First-principles data

Within MS0, the (100) surface of CuCN2 (Cmcm) (7.4 Å film) is found to have a work function of 5.36 eV.
anatase-type ZrO2(110) (thickness t = 4.2 Å) was studied in LDA, where its calculated smallest direct gap equals 2.660 eV. When bulk ZrO2 (monoclinic, P21/c) is measured, the smallest direct gap is 5.3 eV (electron energy loss spectroscopy).
Ge substituting for As in La2Ir4AsP3 (P-4m2) (1 in 4) was studied in HSE06, where its density of states within about 0.4 eV of the Fermi level equals 0.304 states/eV per atom.
A film, in (100) orientation, of RhCo2Pt (~7 Å thick, outermost Co replaced by Al) was studied in HSE06, where its density of states within about 0.2 eV of the Fermi level equals 0.400 states/eV per atom, its spin polarisation near the Fermi level equals -7.01 % and its largest spin moment on one atom equals 2.305 μB.
A neutral Mg-on-Ag antisite in Mg3Y3Ag2Zn (P31m) (27-atom cell) was studied in HSE06, where its density of states within about 0.4 eV of the Fermi level equals 0.593 states/eV per atom.
Within MGGAC, Mn at the Fe position (MnFe) in FeIrO4 (I41md) (substituted fraction x = 1/4) (remark: doubtful) is found to have a density of states within about 0.4 eV of the Fermi level of 0.288 states/eV per atom, a spin polarisation near the Fermi level of 10.94 %, a net spin moment of the cell of 1.623 μB and a largest spin moment on one atom of 4.025 μB.
Within PBEsol, Pt6Cu5Al (Cmmm) is found to have a density of states within about 0.4 eV of the Fermi level of 0.645 states/eV per atom, a shear modulus (Hill average) of 74.24 GPa, a Young's modulus (Hill average) of 200.6 GPa, a Poisson's ratio (Hill average) of 0.351, a longitudinal speed of sound in a polycrystal of 4.539 km/s and a transverse speed of sound in a polycrystal of 2.175 km/s.
The (001) surface of BeTl2GeTe4 (I-42m) (16.4 Å film) was studied in PET-OMat-S (machine-learned potential), where its surface energy equals 0.39 J/m2.
A two-dimensional structure of 4H-CdBr2 (2 ML) was studied in rVV10, where its ionization potential equals 7.30 eV.
Within PBEsol, Ni5ZnP (P4/mmm) is found to have a density of states within about 0.4 eV of the Fermi level of 0.984 states/eV per atom.
Within r2SCAN, Hf2TiNbN4 (R3m) is found to have a formation energy of -1.70 eV/atom.
Within r2SCAN, LaHg2(11-20) (P6/mmm) (thickness t = 5.0 Å) is found to have a mean distance to the nearest neighbour of 3.163 Å, a distance between the film's outermost nuclei of 2.976 Å and a shortest distance between two atoms of 3.101 Å.
Within LDA, Pb at the In position (PbIn) in InGaSSe (P2/m) (substituted fraction x = 1/8) is found to have a calculated gap between filled and empty levels of 0.000 eV.
Within r2SCAN, Mo at the Ag position (MoAg) in AgC2N3 (Pnma) (substituted fraction x = 1/8) is found to have a net spin moment of the cell of 5 μB.
Within PBEsol, In6Ga2PNAs6 (P1) is found to have a formation energy of -0.14 eV/atom.
Neutral antisite Sb on the In sublattice (SbIn) (site 3 of 5) in In5AlAs2Sb4 (Pm) (24-atom supercell) was studied in LDA, where its calculated gap between filled and empty levels equals 0.000 eV.
Within HSE06, KScSe2(11-20) (R3m) (thickness t = 17.7 Å) is found to have a calculated smallest direct gap of 2.499 eV.
A two-dimensional structure of CaSn2Br6 (C2/m) (2 ML) was studied in r2SCAN-L, where its ionization potential equals 6.58 eV.
Within r2SCAN, Nb6GaGe (Pm-3) is found to have a calculated band gap of 0.00 eV.
Within rev-vdW-DF2, Bi3GaS3TeSe2 (Pm) is found to have a volume of 28.1 Å³/atom.
Cr substituting for Ag (site 2 of 2) in Ag3PSe4 (Pmn21) (1 in 12) was studied in WC, where its net spin moment of the cell equals 4.926 μB and its largest spin moment on one atom equals 4.070 μB.
Within HSE06, Si at the In position (SiIn) in rock-salt InAs (Fm-3m) (substituted fraction x = 1/16) (remark: doubtful) is found to have a density of states within about 0.4 eV of the Fermi level of 0.445 states/eV per atom.
A neutral Ir vacancy defect (VIr) in LaIr2O6 (P-31m) (27-atom supercell) was studied in PBEsol, where its density of states within about 0.4 eV of the Fermi level equals 0.729 states/eV per atom, its net spin moment of the cell equals 0.000 μB and its largest spin moment on one atom equals 0.000 μB.
Within r2SCAN, Y2Pt3AlSi4 (P-4m2) is found to have a lattice constant a of 4.057 Å and a lattice constant c of 10.43 Å.
V5Cr3(110) (P4/mmm) (thickness t = 4.1 Å) was studied in PBEsol, where its work function equals 4.74 eV.
A neutral Pd vacancy defect (VPd) (site 2 of 2) in Nb12Pd3In (Pmmm) (32-atom supercell) was studied in PBEsol, where its density of states within about 0.4 eV of the Fermi level equals 1.107 states/eV per atom.
Zr4Sb2AsP(11-20) (P-3m1) (thickness t = 9.6 Å) was studied in HSEsol, where its work function equals 4.04 eV.
Within r2SCAN, In3Ga3P4Sb2 (Cm) is found to have an electron effective mass of 0.07 m_e.
P at the Se position (PSe) (site 4 of 4) in Pt5SSe4Te5 (P3m1) (substituted fraction x = 1/12) was studied in r2SCAN+D3(BJ), where its substitution energy equals 0.30 eV.
Within r2SCAN+D3(BJ), a two-dimensional structure of NbWSSe3 (Pmn21) (3 ML) is found to have a cleavage energy of 0.51 J/m2.
Li at the Cu position (LiCu) (site 1 of 3) in Ca4Cu3Al (Pmm2) (substituted fraction x = 1/12) was studied in r2SCAN+SOC (remark: doubtful: it includes the strain energy of another functional's geometry), where its substitution energy equals 0.37 eV.
Within EAM (force field), TiTaW2 (Imm2) is found to have a lowest optical phonon at the zone centre (negative if imaginary) of 103.5 cm⁻¹.